Simulation summary

Q: What does PET-MAD-S 1.6 (machine-learned potential) give for ordered SnPbS₀.₅Se₀.₅Te (R3m) (superlattice, 2/2 stacking)?
A: The V/N is 30.5 Å3/atom.

Task: estimate the r2SCAN+D3(BJ) result for Hf2Zr2RuRh3 (Amm2) (1 + 1 superlattice).
Answer: E_f -0.86 eV per atom

Task: estimate the PBEsol+DMFT result for Ti₃Sn (Pm-3m).
Answer: calculated band gap 0.00 eV

Task: estimate the PBEsol result for SnMgSeTe (P63mc).
Answer: E_f -0.60 eV per atom

Task: estimate the LDA result for ordered LaYMgAl₀.₅Ga₀.₅ (P4mm) (superlattice, 1/1 stacking).
Answer: average DOS within approximately ±0.4 eV of the Fermi level 0.850 states/eV per atom

Task: estimate the HSE06 result for AgInS₂ (R-3m).
Answer: V/N 20.1 Å3/atom
When AgInS2 (R-3m) is measured, the volume is 19.76 Å³/atom (diffraction).

Task: estimate the r2SCAN result for TaMo₃ (Immm).
Answer: V/N 16.2 Å3/atom

Q: What does PBEsol give for TiFeIrGa (F-43m)?
A: The E_f is -0.68 eV per atom.

Task: estimate the SevenNet-l3i5 (machine-learned potential) result for HfZrN (P2/m).
Answer: G_Hill 60.25 GPa, VRH Young's modulus 163.1 GPa, Poisson's ratio (Voigt–Reuss–Hill average) 0.354, v_L (polycrystal) 5.192 km s⁻¹, transverse sound velocity v_t of the polycrystalline aggregate 2.470 km s⁻¹ and Debye temperature Θ_D from the average sound velocity 328.9 K

Task: estimate the r2SCAN result for MnFe₃Co₃Pt (Pmm2) (superlattice, 1/1 stacking).
Answer: average DOS within approximately ±0.4 eV of the Fermi level 0.597 states/eV per atom, spin polarisation of the electronic states near the Fermi level -38.16 % and maximum local spin moment 3.032 μB

Q: What does PBEsol give for Ti₃Nb₃Si₂ (Pmm2) (superlattice, 1/1 stacking)?
A: The V/N is 15.7 Å3/atom.

Q: What does LDA give for VAu₂ (Immm) (remark: doubtful: it includes the strain energy of another functional's geometry)?
A: The E_f is 0.02 eV per atom.

Q: What does PET-OMat-S (machine-learned potential) give for ordered Y₂Al₀.₅Ga₀.₅Sn₂ (Pmmm) (superlattice, 1/1 stacking)?
A: The G_Hill is 29.72 GPa, the VRH Young's modulus is 76.95 GPa, the Poisson's ratio (Voigt–Reuss–Hill average) is 0.295, the v_L (polycrystal) is 4.130 km s⁻¹, the transverse sound velocity v_t of the polycrystalline aggregate is 2.229 km s⁻¹ and the Debye temperature Θ_D from the average sound velocity is 250.9 K.

Task: estimate the PBEsol+D3(BJ) result for an ultrathin sheet of GaSe.
Answer: calculated minimum vertical band gap 1.905 eV

Task: estimate the r2SCAN result for TiMn₂B (Cmcm) (remark: doubtful: it includes the strain energy of another functional's geometry).
Answer: E_f -0.34 eV per atom

Task: estimate the TASK result for Cd2OTe (I-42d).
Answer: median photon energy hν for optical transitions 5.281 eV